With DFT-PBEsol, we obtain for orthorhombic WZrSi$_2$ (space group Pmc2$_1$) (at the lattice parameters of WTiSi$_2$) a calculated band gap of 0.00 eV.
Calculations on rhombohedral SnSc$_2$Te$_4$ (space group R$\bar{3}$m) with r2SCAN+rVV10 yield a lowest optical phonon at the zone centre (negative if imaginary) of 41.51 cm⁻¹.
Calculations on chalcopyrite CdGeAs2 (space group I-42d) (-0.75% biaxial strain in the (001) plane) with DFT-PBEsol yield an energy relative to the unstrained cell of 0.751 meV/atom and a mean in-plane stress, positive in tension of -0.612 GPa.
With DFT-PBE, we obtain for cubic Ir$_3$ZnN (space group Pm$\bar{3}$m) a lattice constant a of 4.079 Å, a density of 16.05 g/cm³ and a mean distance to the nearest neighbour of 2.208 Å.
Calculations on SrRuO3 (space group I4/mcm) (-3% biaxial strain in the (001) plane) with MACE-MPA-0 (machine-learned potential) yield a volume of 12.3 Å³ per atom. Measurements on unstrained SrRuO3 (Pnma) find a volume of 12.08 Å³/atom (diffraction).
With DFT-PBEsol, we obtain for monoclinic PtNi$_4$CuAl$_6$ (space group Pm) a density of states within about 0.4 eV of the Fermi level of 0.325 states/eV per atom.
With DFT-PBEsol, we obtain for W3NbGeSi7 (space group Cm, monoclinic) a volume of 13.8 Å³ per atom.
With DFT-PBEsol, we obtain for Co6SnGeC2 (space group P4/mmm) a density of 9.012 g/cm³, a mean distance to the nearest neighbour of 2.018 Å, a lattice constant a of 3.734 Å, a lattice constant c of 7.518 Å and a mean distance from the Co site to its 2 nearest neighbours of 1.876 Å.
Calculations on tetragonal Ta$_3$VS$_{10}$ (space group P4mm) with DFT-PBEsol yield a net moment of 0.06 μB per atom.
With AM05, we obtain for tetragonal CsPbI$_3$ (space group I4/mcm) (+3.6% [100] uniaxial strain) a volume of 49.4 Å³ per atom. Experiment gives unstrained CsPbI3 (Pnma) a volume of 47.46 Å³/atom (295 K, diffraction).
Calculations on tetragonal ordered Ge$_{0.8}$Sn$_{0.2}$ (space group I$\bar{4}$m2) with PET-OMat-S (machine-learned potential) yield a lowest optical phonon at the zone centre (negative if imaginary) of 45.61 cm⁻¹.
Calculations on trigonal AlScO$_3$ (space group P3m1) with DFT-PBE yield a calculated band gap of 3.25 eV.
Calculations on SrAuBi (space group P63/mmc) (+1% biaxial strain in the (10-10) plane, other dimensions held) with DFT-PBE yield a mean distance to the nearest neighbour of 3.093 Å, a shortest distance from Bi to its first shell of neighbours of 2.839 Å and a longest distance from Bi to its first shell of neighbours of 2.843 Å.
With DFT-PBE, we obtain for LaY5O9 (space group Cm) (-0.8% biaxial strain in the (001) plane) (remark: doubtful) a hole mass (harmonic mean over directions) of 3.401 m_e.
Calculations on rhombohedral ordered Sc$_{0.75}$In$_{0.25}$N (space group R$\bar{3}$m) (at a pressure of 15 GPa) with DFT-PBEsol yield a volume of 10.8 Å³ per atom.
With PET-OMAD-S (machine-learned potential), we obtain for Ti3Mo3C2P4 (space group P-3m1) an elastic constant C44 of 146.1 GPa, a Poisson's ratio (Hill average) of 0.258, a longitudinal speed of sound in a polycrystal of 7.693 km/s, a transverse speed of sound in a polycrystal of 4.394 km/s and an elastic Debye temperature of 618.9 K.